| compound | symmetry | case | experiment | theory | remark | result |
|---|---|---|---|---|---|---|
| CsRu2As2 | I4/mmm | neutral Ru-on-As antisite, 25-atom cell, from the pure elements | - | SevenNet-l3i5 (machine-learned potential) | - | defect formation enthalpy ΔH_f 3.5 eV |
| Sc3ZnO | P63/m | neutral O vacancy, 30-atom cell, from the pure elements | - | MACE-MPA-0 (machine-learned potential) | - | defect formation enthalpy ΔH_f 6.2 eV |
| chalcopyrite zinc germanium phosphide | I-42d | niobium on the germanium site, 1 in 8 | - | DD-RSH-CAM | - | calculated highest occupied to lowest unoccupied eigenvalue gap 0.895 eV; M_tot per cell 1 μ_B; maximum local spin moment 0.602 μ_B |
| Zr4NiGe | I422 | arsenic on the germanium site, 1 in 4 | - | HSE06 | - | D(E) averaged from about 0.4 eV below to about 0.4 eV above E_F 0.808 states/eV per atom |
| Au4Ag2CdSn2 | Cm | - | - | r²SCAN | - | D(E) averaged from about 0.4 eV below to about 0.4 eV above E_F 0.304 states/eV per atom |
| Sr5AgZn4 (1 0 1) surface | P4/mmm | 7.5 Å film | - | HSE06 | - | D(E) averaged from about 0.2 eV below to about 0.2 eV above E_F 0.666 states/eV per atom |
| ordered Ba0.5Sr0.5Te (11-20) surface | R3m | 11.7 Å film | - | HISS | - | VBM depth below vacuum 4.8 eV |
| Cs2GeCl5Br | I4mm | iodine on the bromine site, 1 in 4 | - | r²SCAN | - | a-axis length 7.500 Å; cell length c 10.25 Å; mean shortest interatomic distance from the doping site 2.718 Å; relative change in volume per atom 1.548 % |
| Hf2TiPd2Ni2Sb4 | P1 | silver on the nickel site (site 1 of 2), 1 in 6 | - | r²SCAN | - | substitution energy 1.5 eV |
| NbMnRu2 | P4/mmm | titanium on the manganese site, 1 in 8 | - | GGA-PBEsol | - | D(E) averaged from about 0.4 eV below to about 0.4 eV above E_F 0.634 states/eV per atom; spin polarization ratio near the Fermi energy 27.59 %; M_tot per cell 27.06 μ_B; maximum local spin moment 3.457 μ_B |
| K3DyV2O8 | P-3m1 | - | a = 5.902, c = 7.605 Å (293 K, diffraction) | GGA-PBEsol | not the ground state | a-axis length 5.898 Å; cell length c 7.518 Å |
| Y2Zr2N3 (0 0 1) surface | C2/m | 11.1 Å film | - | r²SCAN+D3(BJ)-ATM+SOC | - | D(E) averaged from about 0.2 eV below to about 0.2 eV above E_F 0.615 states/eV per atom |
| Mg3RuRh2Sn3 | P-62m | (10-10) surface, 19.5 Å film | - | r²SCAN | - | mean NN distance 2.712 Å; film thickness measured between the outermost atomic centers 18.04 Å; closest atom–atom distance 2.608 Å |
| Mg2CdZnO4 | I-42m | - | - | MACE-MPA-0 (machine-learned potential) | - | minimum optical phonon frequency ω_min at the Γ point (imaginary modes negative) 119.0 cm^-1 |
| AlIn2Sb3 | Imm2 | - | - | PET-OMAD-S (machine-learned potential) | - | average volume per atom 26 Å^3/atom |
| FeNi3P2 | C2/c | neutral phosphorus antisite on the nickel site (12-fold site), 24-atom cell | - | GGA-PBEsol | - | mean radial displacement of the defect's first coordination shell (positive outward) 0.040 Å; largest atomic shift in the host crystal 0.831 Å |
| TaMoN | P4/nmm | vanadium on the tantalum site, 1 in 8 | - | r²SCAN+SOC | doubtful: it includes the strain energy of another functional's geometry | substitution energy 0.4 eV |
| CrRh2 (0 1 0) surface | Cmcm | 13.7 Å film | - | r²SCAN | - | work function Φ 5.0 eV |
| Sc2IrInO8 | Cmmm | neutral In-on-Sc antisite, 24-atom cell, from the pure elements | - | r²SCAN | - | defect formation enthalpy ΔH_f 5.2 eV |
| YMoO3 | Pnma | (100) surface, 5.9 Å film | - | GGA-PBEsol | not the ground state; doubtful: the cells may be in different spin or electronic states, so their differences needn't come from the stated change | magnetization M 0.0 μB per atom |
| Ta3MnRu2 | P4/mmm | - | - | MACE-MPA-0 (machine-learned potential) | - | stiffness matrix element C44 63.52 GPa; Poisson's ratio (Voigt–Reuss–Hill average) 0.366; polycrystalline longitudinal elastic wave velocity v_l 4.507 km/s; v_t (polycrystal) 2.075 km/s; θ_D from the mean sound velocity 280.2 K |
| RuFeAl2 (1 1 0) surface | Fm-3m | 4.1 Å film | - | GGA-PBEsol | - | magnetization M 0.7 μB per atom |
| Sr3Al2Si2 (0 1 0) surface | Immm | 4.8 Å film | - | HSE06 | - | calculated E_g 0.0 eV |
| Mn2AlSi | P4/mmm | - | - | GGA-PBEsol | - | stiffness matrix element C12 157.8 GPa; stiffness matrix element C13 178.2 GPa; stiffness matrix element C33 238.7 GPa; stiffness matrix element C44 120.0 GPa; maximum local spin moment 1.255 μ_B; Poisson's ratio (Voigt–Reuss–Hill average) 0.324 |
| TiW2NbSe8 | P-6m2 | antimony on the tungsten site, 1 in 8 | - | MACE-MPA-0 (machine-learned potential) | doubtful: it includes the strain energy of another functional's geometry | substitution energy 3.0 eV |
| TaCu3Zn2 | P4/mmm | neutral Zn-on-Cu antisite (14-fold site), 24-atom cell | - | HSE06 | - | D(E) averaged from about 0.4 eV below to about 0.4 eV above E_F 0.300 states/eV per atom |
| cubic palladium diselenide | - | - | - | optB88-vdW | - | D(E) averaged from about 0.4 eV below to about 0.4 eV above E_F 0.573 states/eV per atom |
| ZrSn3S7Te | P3m1 | neutral sulfur vacancy defect (site 3 of 7), 36-atom cell, from the pure elements | - | LDA | doubtful: it includes the strain energy of another functional's geometry | defect formation enthalpy ΔH_f 1.6 eV |
| aluminum monoselenide | R-3m | - | - | r²SCAN+D3(BJ) | - | polycrystalline shear modulus in the Voigt-Reuss-Hill approximation 18.24 GPa; VRH Young's modulus 45.63 GPa; stiffness matrix element C11 96.18 GPa; stiffness matrix element C12 27.68 GPa; stiffness matrix element C13 9.24 GPa; stiffness matrix element C33 33.23 GPa |
| Cu4ZnAl (0 1 0) surface | C2/m | 3.5 Å film | - | HSE06 | - | work function Φ 4.4 eV |
| Ba2Ti5O9 | P4/mmm | neutral interstitial hydrogen, 32-atom cell | - | r²SCAN | - | D(E) averaged from about 0.4 eV below to about 0.4 eV above E_F 0.312 states/eV per atom |
| LiBaP | P63/mmc | neutral F interstitial, 24-atom cell | - | PBEsol+D3(BJ) | doubtful: the moment doesn't fit the electron count, so bands are partly filled on this k-mesh | M_tot per cell 0.614 μ_B; maximum local spin moment 0.090 μ_B |